Computed values

| formula | symmetry | system | method | remark | result | experiment |
|---|---|---|---|---|---|---|
| tritungsten carbide | No. 62 | ε_biax = -1.6% in the (010) plane | LAK | - | density of states within about 0.4 eV of the Fermi level 0.374 states/eV per atom | - |
| hercynite (iron aluminate) | - | uniaxially strained by +2% along [110] | DFT-PBE | doubtful: the average over energy may be far from the value at the Fermi level itself, and can even change the other way | density of states within about 0.4 eV of the Fermi level 0.394 states/eV per atom | - |
| Si₃C₂Ge | No. 36 | at 16 GPa | PBE+rVV10L | doubtful | density of states within about 0.4 eV of the Fermi level 0.212 states/eV per atom | - |
| Ta₇NbC₂N₂ | No. 6 | ε_biax = -2.4% in the (010) plane | DFT-PBEsol | - | density of states within about 0.4 eV of the Fermi level 0.349 states/eV per atom; energy relative to the unstrained cell 27.49 meV/atom; mean in-plane stress, positive in tension -14.16 GPa | - |
| antiperovskite MgCCo₃ | No. 221 | ferromagnetic configuration | DFT-r2SCAN | - | density of states within about 0.4 eV of the Fermi level 0.894 states/eV per atom; spin polarisation near the Fermi level -56.65 %; largest spin moment on one atom 1.336 μB | - |
| Hf₆AlSiC₄ | No. 187 | - | WC | - | density of states within about 0.4 eV of the Fermi level 0.260 states/eV per atom | - |
| TiNb₅CN₅ | No. 156 | at 8 GPa | DFT-PBEsol | - | density of states within about 0.4 eV of the Fermi level 0.418 states/eV per atom | - |
| Hf₄AlN₃ | No. 194 | cell parameters taken from Ti₄AlN₃ | DFT-PBE | - | density of states within about 0.4 eV of the Fermi level 0.206 states/eV per atom | - |
| Pd12Sn3Sb | Pmm2 | on the lattice of Cu12Sn3Sb | DFT-PBE | - | density of states within about 0.4 eV of the Fermi level 0.394 states/eV per atom | - |
| Sr3Fe2O5Br2 | I4/mmm | - | DFT-PBEsol | - | density of states within about 0.4 eV of the Fermi level 0.308 states/eV per atom; spin polarisation near the Fermi level -23.80 %; largest spin moment on one atom 3.017 μB | ordered moment = 4.08 μB (for Fe, 4 K, neutron powder diffraction) |
| WTiSi₄ | No. 67 | - | DFT-r2SCAN | - | density of states within about 0.4 eV of the Fermi level 0.309 states/eV per atom | - |
| Nb₃CN₂ | No. 71 | - | DFT-PBE | - | density of states within about 0.4 eV of the Fermi level 0.435 states/eV per atom; energy relative to the Pmmn order -14.24 meV/atom | - |
| Ta₂WMoAl₁₂ | No. 47 | - | DFT (LDA) | doubtful | density of states within about 0.4 eV of the Fermi level 0.375 states/eV per atom | - |
| CoCu5Sn6 | P-3m1 | +2% uniaxial strain along [1-100], other dimensions held | DFT-PBEsol | - | density of states within about 0.4 eV of the Fermi level 0.449 states/eV per atom; energy relative to the unstrained cell 3.557 meV/atom; uniaxial stress, positive in tension 2.797 GPa | - |
| Fe₁₅Co | No. 221 | +2% uniaxial deformation along [001], cell otherwise fixed | DFT-PBEsol | - | density of states within about 0.4 eV of the Fermi level 0.836 states/eV per atom; spin polarisation near the Fermi level 22.77 %; largest spin moment on one atom 2.373 μB; uniaxial stress, positive in tension 5.585 GPa | - |
| TaNBr | No. 164 | ε_biax = +4.5% in the (0001) plane | PBE+D3(BJ) | - | density of states within about 0.4 eV of the Fermi level 0.547 states/eV per atom; energy relative to the unstrained cell 65.73 meV/atom; mean in-plane stress, positive in tension 12.37 GPa | - |
| Ti₃Mo₃C₂N₄ | No. 164 | +2.4% shear deformation between [112̄0] and [11̄00] | DFT-r2SCAN | - | density of states within about 0.4 eV of the Fermi level 0.429 states/eV per atom; energy relative to the unstrained cell 3.041 meV/atom; shear stress 4.058 GPa | - |
| delta-molybdenum mononitride | No. 186 | ε_biax = -3% in the (0001) plane | DFT-PBE | - | density of states within about 0.4 eV of the Fermi level 0.443 states/eV per atom | - |
| SnMoS₂Se₂ | No. 156 | ε_biax = +1.5% in the (0001) plane | r2SCAN+rVV10 | - | density of states within about 0.4 eV of the Fermi level 0.171 states/eV per atom; energy relative to the unstrained cell 5.353 meV/atom; mean in-plane stress, positive in tension 2.703 GPa | - |
| MgP2H8 | P-3m1 | - | rev-vdW-DF2 | - | density of states within about 0.4 eV of the Fermi level 0.273 states/eV per atom | - |
| Ru₄Pt₂NiAl₇ | No. 99 | uniaxially strained by -2.4% along [110] | DFT-PBEsol | - | density of states within about 0.4 eV of the Fermi level 0.452 states/eV per atom; energy relative to the unstrained cell 7.363 meV/atom; uniaxial stress, positive in tension -7.456 GPa | - |
| Co₃NiSi₈ | No. 221 | under biaxial strain of -4.5% in the (110) plane, other dimensions fixed | PW91 | doubtful | density of states within about 0.4 eV of the Fermi level 0.263 states/eV per atom | - |
| Mn₃PtO | No. 115 | - | DFT-PBEsol | - | density of states within about 0.4 eV of the Fermi level 0.942 states/eV per atom; largest spin moment on one atom 2.732 μB | - |
| Ru₃Rh₂NiAl₆ | No. 71 | +1.5% shear deformation between [001] and [100] | DFT-PBE | - | density of states within about 0.4 eV of the Fermi level 0.247 states/eV per atom; energy relative to the unstrained cell 1.006 meV/atom; shear stress 1.634 GPa | - |
| Mn3Cr3O8 | R-3m | - | DFT-r2SCAN | not the ground state | density of states within about 0.4 eV of the Fermi level 0.171 states/eV per atom; spin polarisation near the Fermi level 99.99 %; largest spin moment on one atom 3.973 μB | - |
| Na₂Mn₂PAs | No. 99 | opposite spins on successive (001) layers | AM05 | - | density of states within about 0.4 eV of the Fermi level 0.569 states/eV per atom; largest spin moment on one atom 1.548 μB | - |
| Mo₃ReS₈ | No. 25 | ε_biax = -1.5% in the (010) plane | GFN1-xTB (tight binding) | doubtful: it relaxed to a cell whose proportions differ from the given one's by over 8% | density of states within about 0.4 eV of the Fermi level 0.228 states/eV per atom; energy relative to the unstrained cell 4.612 meV/atom; mean in-plane stress, positive in tension -2.762 GPa | - |
| Ti₄RuNi₃Si₄ | No. 6 | - | r2SCAN+rVV10 | - | density of states within about 0.4 eV of the Fermi level 0.646 states/eV per atom | - |
| CaCu3Ru4O12 | Im-3 | - | SCAN | - | density of states within about 0.4 eV of the Fermi level 0.748 states/eV per atom; spin polarisation near the Fermi level 16.75 %; largest spin moment on one atom 0.186 μB | - |
| MgRh6P4 | P-6m2 | +2% biaxial strain in the (0001) plane, other dimensions held | DFT-PBEsol | - | density of states within about 0.4 eV of the Fermi level 0.462 states/eV per atom; energy relative to the unstrained cell 16.31 meV/atom; mean in-plane stress, positive in tension 9.410 GPa | - |
| cupric oxide | No. 194 | ε_biax = +3% in the (0001) plane | PBE+D3(BJ) | doubtful | density of states within about 0.4 eV of the Fermi level 1.061 states/eV per atom | - |
| C14 ZrOs₂ | - | ε_biax = -2.4% in the (0001) plane | DFT-r2SCAN | - | density of states within about 0.4 eV of the Fermi level 0.775 states/eV per atom; energy relative to the unstrained cell 31.08 meV/atom; mean in-plane stress, positive in tension -12.74 GPa | - |